Compound, Symmetry, System, lab value, Method, Result
Li2MnGeO4, Pmn21, -, -, r2SCAN+U, net magnetization 0.00 Bohr magnetons per atom
TiSeI, P21/m, "double counting: following, kelvin: 600", -, "PBEsol+DMFT at 600 K, paramagnetic", gap in the paramagnetic DMFT spectral function 0.0 eV; DMFT mass renormalization 1.5; Sommerfeld constant per formula unit calculated within DMFT 8.3 mJ/(mol K²); maximum single-axis long-lived local moment of the paramagnetic phase from DMFT 0.4 μ_B; maximum DMFT instantaneous local moment √⟨m_z²⟩ 1.56 μ_B
hexagonal elpasolite Cs2NaAlF6, R-3m, -, volume 16.42 Å³/atom (diffraction), r2SCAN meta-GGA, volume 16.3 Å³/atom
NaLi5P2, P4/mmm, -, -, LAK, mass per unit volume 1.79 g cm⁻³
ZrW4C5, P63/mmc, -, -, GGA-PBE, volume 11.1 Å³/atom
Ce5AsTe2F8, R3m, -, -, r2SCAN+U, ΔH_f -3.59 eV per atom
LiSi2N3, Cmc21, -, -, r2SCAN meta-GGA, mass per unit volume 3.00 g cm⁻³; energy above the convex hull of competing phases -108 meV per atom; cohesion energy 5.54 eV per atom
BeNi2O5, P3m1, -, -, r2SCAN+rVV10, net magnetization 0.00 Bohr magnetons per atom
KAlICl3, P212121, -, -, DD-r2SCANH with spin-orbit coupling, computed E_gap 7.16 eV
MgCrSiO4, Imma, element: Si, -, "PBEsol, harmonic", "lowest Γ-point optical phonon frequency (PBEsol, negative if imaginary) 145 cm⁻¹; PBEsol wavenumber of the highest mode at q = 0 with no LO-TO correction 878 cm⁻¹; PBEsol-calculated frequency of the lowest-lying cell-doubling phonon (negative for an unstable mode) 83 cm⁻¹; most negative phonon frequency (PBEsol, 0 if no imaginary modes) 0 cm⁻¹; maximum phonon frequency (PBEsol) 950 cm⁻¹; average phonon frequency (PBEsol) 426 cm⁻¹"
Na3Al2(PO4)3, Cc, -, -, HSE06 hybrid DFT, volume 11.1 Å³/atom
Co7Pt, P4/mmm, -, -, r2SCAN meta-GGA, mass per unit volume 10.95 g cm⁻³; cohesion energy 4.88 eV per atom; total density of states (TDOS) at E_F 0.626 per eV per atom